How well do first-principles methods describe hexagonal NbB2?

### Cohesive energy
| source | value | notes |
|---|---|---|
| measured | 7.05 eV per atom | hexagonal, atomization energy from thermochemical data at 298 K |
| measured | 480.3 kcal/mol, or 6.943 eV per atom | derived from formation enthalpy at 298 K |
| DFT (r2SCAN) | 7.03 eV/atom | calculated |
| RPA, on the r2SCAN structure | 6.79 eV/atom | calculated |
| the RPA on formation and cohesion (on r2SCAN's orbitals) | 6.79 eV/atom | calculated |
| r2SCAN+rVV10 | 7.23 eV/atom | calculated |
| DFT (PBE) | 7.23 eV/atom | calculated |

### Superconducting temperature
| source | value | notes |
|---|---|---|
| measured | 5.2 K | AlB2 type |
| measured | 0.62 K | AlB2 type |
| r2SCAN, by McMillan's formula | 14 K | calculated |
| isotropic Eliashberg theory in r2SCAN | 12.4 K | calculated |
| r2SCAN, by Allen and Dynes formula | 14 K | calculated |
| anisotropic Eliashberg theory in r2SCAN | 13.1 K | calculated |
| DFT (r2SCAN) | 12 K | calculated |
| isotropic Eliashberg theory in PBEsol | 8.6 K | calculated |
| anisotropic Eliashberg theory in PBEsol | 9.2 K | calculated |

### Lattice constant c
| source | value | notes |
|---|---|---|
| measured | 3.3 Å | ε, AlB2 type |
| measured | 3.268 Å | powder, 300 K, X-ray diffraction |
| RPBE | 3.341 Å | calculated |
| rev-vdW-DF2 | 3.324 Å | calculated |
| DFT (PBE) | 3.324 Å | calculated |
| hybrid DFT (HSE06) | 3.289 Å | calculated |
| LAK | 3.363 Å | calculated |
| optB86b-vdW | 3.323 Å | calculated |
| DFT (PBEsol) | 3.288 Å | calculated |
| SCAN | 3.333 Å | calculated |
| DFT (r2SCAN) | 3.323 Å | calculated |
| r2SCAN0 | 3.271 Å | calculated |
| r2SCAN-L | 3.34 Å | calculated |
| revTPSS | 3.297 Å | calculated |
| r2SCAN+rVV10 | 3.315 Å | calculated |
| DFT-LDA | 3.274 Å | calculated |

### Thermal expansion at 300 K
| source | value | notes |
|---|---|---|
| measured | 8 10⁻⁶/K | 300 to 1300 K |
| DFT (r2SCAN) | 6.4 10⁻⁶/K | calculated |
| DFT-LDA | 5.396 10⁻⁶/K | calculated |
| PBEsol, quasi-harmonic to first order | 5.7 10⁻⁶/K | calculated |
| PBEsol, fully quasi-harmonic | 5.9 10⁻⁶/K | calculated |
| PET-OMAD-S (machine-learned potential) | 8.115 10⁻⁶/K | calculated |
| DFT (PBEsol) | 5.596 10⁻⁶/K | calculated |

### Lattice constant a
| source | value | notes |
|---|---|---|
| measured | 3.086 Å | AlB2 type |
| DFT-LDA | 3.075 Å | calculated |
| BEEF-vdW | 3.109 Å | calculated |
| revPBE+D3 | 3.068 Å | calculated |
| PBE0 | 3.098 Å | calculated |
| SCAN | 3.093 Å | calculated |
| r2SCANh | 3.101 Å | calculated |
| rev-vdW-DF2 | 3.103 Å | calculated |
| HSE06+D3 | 3.066 Å | calculated |
| vdW-DF3-opt2 | 3.1 Å | calculated |
| DFT (PBE) | 3.108 Å | calculated |
| DFT (PBEsol) | 3.096 Å | calculated |
| DFT (r2SCAN) | 3.101 Å | calculated |
| BLYP | 3.114 Å | calculated |
| hybrid DFT (HSE06) | 3.085 Å | calculated |

### Debye temperature
| source | value | notes |
|---|---|---|
| measured | 606 K | calorimetric, low-temperature heat capacity |
| BEEF-vdW | 863.4 K | calculated |
| optB88-vdW | 836 K | calculated |
| PET-OMat-S (machine-learned potential) | 853 K | calculated |
| r2SCAN+rVV10 | 857.3 K | calculated |
| DFT (PBEsol) | 885.2 K | calculated |
| PET-OMAD-S (machine-learned potential) | 810.2 K | calculated |
| DFT (r2SCAN) | 870 K | calculated |
| MACE-MPA-0 (machine-learned potential) | 843.1 K | calculated |
| PET-MAD-S 1.6 (machine-learned potential) | 759.4 K | calculated |
| DFT (PBE) | 859.4 K | calculated |
| rev-vdW-DF2 | 847.8 K | calculated |
| hybrid DFT (HSE06) | 883.7 K | calculated |
| DFT-LDA | 901.8 K | calculated |
| CHGNet 0.3.0 (machine-learned potential) | 438.1 K | calculated |